Computed values

Crystal	Space group	Case	Theory	Remark	Result	expt.
SnNbCa2O6	I4/m	at 2.5 GPa	PET-MAD-S 1.6 (machine-learned potential)	-	average volume per atom 12 Å³/atom	-
PbZrSr2O6	C2/m	-	GGA-PBE	-	average volume per atom 15 Å³/atom	-
Ti2TaZrSi4	Pmmm	-	GGA-PBEsol	-	electronic density of states near the Fermi level (within about 0.2 eV) 0.576 states/eV per atom	-
B1 AgCl	-	(111) plane strained biaxially by +2.4%	r²SCAN	-	energy difference ΔE with respect to the unstrained lattice 1.860 meV per atom; mean biaxial stress (tension positive) 0.661 GPa	-
BiSnMn	Fmmm	(010) plane strained biaxially by -2.25%	WC	-	electronic density of states near the Fermi level (within about 0.2 eV) 0.601 states/eV per atom; degree of spin polarisation around EF -12.99 %; maximum spin magnetic moment on a single atom 3.125 μB	-
ordered Mg0.25Cd0.25Zn0.5O	Amm2	+2% uniaxial deformation along [100], cell otherwise fixed	MACE-MPA-0 (machine-learned potential)	-	energy difference ΔE with respect to the unstrained lattice 2.829 meV per atom; uniaxial stress (+ tensile, − compressive) 3.195 GPa	-
Fe2Ni4GeSi	P4/mmm	-1% biaxial strain in the (001) plane	DFT-LDA	-	calculated band gap 0.0 eV	-
PdPtSi2	Pmn2_1	-	PET-MAD-S 1.6 (machine-learned potential)	-	average volume per atom 15 Å³/atom	-
AlMn2B2 MAB phase	Cmmm	-	GGA-PBE	-	ΔEf -0.5 eV per atom	-
ordered Ge0.5Si0.5O2	Cmmm	+1.6% [100] uniaxial strain	GLLB-SC	-	harmonic average of the effective mass of holes over crystal directions 1.468 m₀	-
Mo3ZrC2N2	P-3m1	-	PET-OMAD-S (machine-learned potential)	-	min. optical phonon freq. at Γ (imag. as negative) 104.3 cm^-1	-
Cd2ZnTe3	Cm	-1% uniaxial strain along [001]	HSE06@PBE	-	calculated band gap 1.3 eV	-
ordered Ga0.75Al0.25P	R3m	-	r²SCAN	-	calculated band gap 1.9 eV	-
ScLuO3	P3m1	-	LAK	-	electron band mass 1.06 m₀	-
AuMnSb	P4/nmm	using the LiAuSb cell parameters	DFT-LDA	-	degree of spin polarisation around EF -31.02 %; maximum spin magnetic moment on a single atom 3.103 μB	unstrained AuMnSb (F-43m): ordered moment = 4.2 μB (for Mn)
ordered Sn0.5Ge0.5Bi2Te4	-	two-dimensional (2D) nanosheet, uniaxial ε = +2% along the shortest lattice translation	GGA-PBEsol	-	cell length a 4.411 Å; lattice parameter b 7.476 Å; mean NN distance 3.023 Å; geometric thickness (center to center of the outermost atoms) 10.99 Å; d_min(Te–first shell) 2.993 Å; largest Te–ligand distance in the first coordination shell 3.279 Å	-
ordered Sn0.0625Ge0.0625Si0.875	P-42m	-4.5% uniaxial deformation along [100], cell otherwise fixed	GGA-PBEsol	-	energy difference ΔE with respect to the unstrained lattice 19.49 meV per atom; uniaxial stress (+ tensile, − compressive) -6.604 GPa	-
V2CdB2O7	R-3c	-	r²SCAN	-	calculated Eg sampled on the k-grid (possibly larger than the full-zone gap, set to 0 when less than 0.1 eV) 1.46 eV	-
TiBa3O5	I4/mcm	-	GGA-PBE	-	cell length a 7.398 Å; unit-cell parameter c 11.97 Å; crystal density 5.473 g/cc; mean NN distance 2.240 Å	-
Ag5LiGe2	Pm	-	GGA-PBE	-	electronic density of states near the Fermi level (within about 0.2 eV) 0.271 states/eV per atom	-
spinel MgRh2O4	Fd-3m	-	GGA-PBEsol	-	electron band mass 0.57 m₀	-
ordered Mg0.5Zn0.5Te	Cm	-	GGA-PBEsol	-	ΔEf -0.6 eV per atom	-
ordered Rb0.5Na0.5HO	Pm	-1% [001] uniaxial strain	SevenNet-0 (machine-learned potential)	-	energy difference ΔE with respect to the unstrained lattice 0.152 meV per atom; uniaxial stress (+ tensile, − compressive) -0.286 GPa	-
Pb6Zn2S3Se5	Pm	on the lattice of Pb6Cd2S3Se5	r²SCAN	doubtful	electron band mass 0.22 m₀	-
Sb2STe2	-	two-dimensional (2D) nanosheet, biaxial in-plane strain ε = +1.5%	GGA-PBEsol	doubtful: the k-points may have missed a band edge, or a crossing of bands	EA 5.0 eV	-
K2NaAlF6	Fm-3m	-	GGA-PBE	-	average volume per atom 14 Å³/atom	volume = 13.36 Å³/atom (diffraction)
TaNb3Co8	R3m	+2% biaxial strain in the (0001) plane, other dimensions held	GGA-PBE	-	electronic density of states near the Fermi level (within about 0.4 eV) 1.626 states/eV per atom; degree of spin polarisation around EF -9.09 %; maximum spin magnetic moment on a single atom 0.465 μB; mean biaxial stress (tension positive) 9.802 GPa	-
RuSi2	Fm-3m	-	GGA-PBE	-	electronic density of states near the Fermi level (within about 0.2 eV) 0.772 states/eV per atom; ⟨vF⟩ 5.416 10⁵ m/s	-
MoGe2	Pnma	+3% biaxial strain in the (001) plane	GGA-PBEsol	-	average volume per atom 16 Å³/atom	unstrained MoGe2 (Pnma): volume = 15.65 Å³/atom (diffraction)
ordered Zr0.5Ti0.5VCo2Si2	Pm	(001) plane strained biaxially by -2%	r²SCAN	-	electronic density of states near the Fermi level (within about 0.4 eV) 0.699 states/eV per atom; energy difference ΔE with respect to the unstrained lattice 11.96 meV per atom; mean biaxial stress (tension positive) -7.704 GPa	-
ZrP	Fm-3m	at 5 GPa	GGA-PBEsol	-	electronic density of states near the Fermi level (within about 0.2 eV) 0.432 states/eV per atom; ⟨vF⟩ 8.186 10⁵ m/s	-
Ni2Mn2N	Cmmm	at 3 GPa	GGA-PBE	-	electronic density of states near the Fermi level (within about 0.2 eV) 0.727 states/eV per atom; degree of spin polarisation around EF -26.78 %; maximum spin magnetic moment on a single atom 2.725 μB	-